{"compound": "K₄HgP₂", "space_group": "R3̄m", "experiment": "a = 5.671 Å (single crystal, single-crystal X-ray diffraction)", "method": "r²SCAN", "lattice constant a [Å]": 5.654, "lattice constant c [Å]": 27.13, "density [g/cm³]": 2.778, "mean distance to the nearest neighbour [Å]": 2.913, "shortest distance from P to its first shell of neighbours [Å]": 2.395, "longest distance from P to its first shell of neighbours [Å]": 2.395}
{"compound": "C₃₄H₄₂N₆NiS₄", "space_group": "P1̄", "system": "P = 0.5 GPa", "method": "r2SCAN+D3(BJ)", "remark": "doubtful: two programs disagree under rVV10", "lattice constant a [Å]": 6.869, "lattice constant c [Å]": 15.80}
{"compound": "NbCrN", "space_group": "P4/nmm", "system": "-0.5% uniaxial strain along [110]", "experiment": "unstrained NbCrN (P4/nmm): a = 3.029, c = 7.36 Å (powder X-ray diffraction)", "method": "r²SCAN", "lattice constant a [Å]": 3.000, "lattice constant c [Å]": 7.368, "density [g/cm³]": 7.961, "mean distance to the nearest neighbour [Å]": 2.079, "shortest distance from Nb to its first shell of neighbours [Å]": 2.137, "longest distance from Nb to its first shell of neighbours [Å]": 2.330}
{"compound": "Ga₃AlP₃As", "space_group": "Pmm2", "method": "r²SCAN", "lattice constant a [Å]": 3.896, "lattice constant b [Å]": 3.897, "lattice constant c [Å]": 11.01, "density [g/cm³]": 4.012, "mean distance to the nearest neighbour [Å]": 2.378}
{"compound": "Hf₅Ga₃", "space_group": "P6₃/mcm", "system": "+0.8% equibiaxial strain in (0001)", "experiment": "unstrained Hf5Ga3 (P63/mcm): a = 7.96, c = 5.678 Å (powder X-ray diffraction)", "method": "r²SCAN", "lattice constant a [Å]": 8.006, "lattice constant c [Å]": 5.648, "density [g/cm³]": 11.67, "mean distance to the nearest neighbour [Å]": 2.763, "shortest distance from Ga to its first shell of neighbours [Å]": 2.742, "longest distance from Ga to its first shell of neighbours [Å]": 3.314}
{"compound": "BaSc₂Te₄O₁₂", "space_group": "P1̄", "system": "-2.4% strain applied along the [100] axis", "method": "r²SCAN", "lattice constant a [Å]": 5.506, "lattice constant b [Å]": 7.268, "lattice constant c [Å]": 8.071, "density [g/cm³]": 4.799, "mean distance to the nearest neighbour [Å]": 1.929, "shortest distance from Sc to its first shell of neighbours [Å]": 2.063}
{"compound": "BeZn₃Se₄", "space_group": "P4̄3m", "method": "HSE", "lattice constant a [Å]": 5.562, "density [g/cm³]": 5.029, "mean distance to the nearest neighbour [Å]": 2.340, "shortest distance from Se to its first shell of neighbours [Å]": 2.269, "longest distance from Se to its first shell of neighbours [Å]": 2.458}
{"compound": "tin monoselenide", "space_group": "I4/m", "system": "P = 3 GPa", "experiment": "SnSe (Pnma) at ambient pressure: density = 6.179 g/cm³ (273 K)", "method": "HSE", "lattice constant a [Å]": 11.13, "lattice constant c [Å]": 3.821, "density [g/cm³]": 5.545, "mean distance to the nearest neighbour [Å]": 2.678, "shortest distance from Sn to its first shell of neighbours [Å]": 2.678, "longest distance from Sn to its first shell of neighbours [Å]": 3.085}
{"compound": "Sb₂Se₂Te", "space_group": "R3̄m", "system": "-2% strain applied along the [112̄0] axis", "experiment": "unstrained Sb2Se2Te (tetradymite type, R-3m): a = 4.115 Å", "method": "HSE06+D3", "lattice constant a [Å]": 4.086, "lattice constant c [Å]": 29.93, "density [g/cm³]": 6.170, "mean distance to the nearest neighbour [Å]": 2.841, "shortest distance from Te to its first shell of neighbours [Å]": 3.115, "longest distance from Te to its first shell of neighbours [Å]": 3.124}
{"compound": "PdCo2PtGe2", "space_group": "Amm2", "method": "GGA-PBEsol", "lattice constant a [Å]": 5.171, "lattice constant b [Å]": 4.441, "lattice constant c [Å]": 6.996, "density [g/cm³]": 11.67, "mean distance to the nearest neighbour [Å]": 2.426, "shortest distance from Ge to its first shell of neighbours [Å]": 2.402}
{"compound": "PbSnSeTe", "space_group": "P4mm", "method": "GGA-PBEsol", "lattice constant a [Å]": 4.388, "lattice constant c [Å]": 12.46, "density [g/cm³]": 7.369, "mean distance to the nearest neighbour [Å]": 2.984, "shortest distance from Se to its first shell of neighbours [Å]": 2.855, "longest distance from Se to its first shell of neighbours [Å]": 3.189}
{"compound": "HfTaNb2S8", "space_group": "C2/m", "system": "+3% biaxial strain in the (100) plane", "method": "r2SCAN+D3(BJ)", "lattice constant a [Å]": 13.09, "lattice constant b [Å]": 3.533, "lattice constant c [Å]": 12.24, "density [g/cm³]": 5.305, "mean distance to the nearest neighbour [Å]": 2.484, "shortest distance from S to its first shell of neighbours [Å]": 2.434}
{"compound": "CaBe2Ge2-type YIr₂Si₂", "system": "-1.2% strain applied along the [001] axis", "experiment": "unstrained YIr2Si2 (P4/nmm): a = 4.094, c = 9.686 Å (powder XRD)", "method": "r²SCAN", "lattice constant a [Å]": 4.129, "lattice constant c [Å]": 9.708, "density [g/cm³]": 10.62, "mean distance to the nearest neighbour [Å]": 2.531, "shortest distance from Si to its first shell of neighbours [Å]": 2.345, "longest distance from Si to its first shell of neighbours [Å]": 2.422}
{"compound": "C₁₀H₆Ga₂F₄N₄", "space_group": "C2/m", "system": "-1.5% strain applied along the [001] axis", "method": "r2SCAN+D3(BJ)", "lattice constant a [Å]": 10.71, "lattice constant b [Å]": 9.345, "lattice constant c [Å]": 6.132, "density [g/cm³]": 2.170, "mean distance to the nearest neighbour [Å]": 1.308, "shortest distance from F to its first shell of neighbours [Å]": 1.761}
{"compound": "Ni2In", "space_group": "Pnma", "system": "+0.5% uniaxial strain along [001]", "method": "r²SCAN", "lattice constant a [Å]": 5.304, "lattice constant b [Å]": 3.914, "lattice constant c [Å]": 7.835, "density [g/cm³]": 9.483, "mean distance to the nearest neighbour [Å]": 2.558, "shortest distance from In to its first shell of neighbours [Å]": 2.548}
{"compound": "Pt2In3", "space_group": "P-3m1", "system": "-4.5% uniaxial strain along [0001]", "experiment": "unstrained Pt2In3 (D5_13, P-3m1): a = 4.53, c = 5.51 Å", "method": "r²SCAN", "lattice constant a [Å]": 4.646, "lattice constant c [Å]": 5.334, "density [g/cm³]": 12.23, "mean distance to the nearest neighbour [Å]": 2.669, "shortest distance from Pt to its first shell of neighbours [Å]": 2.634, "longest distance from Pt to its first shell of neighbours [Å]": 3.160}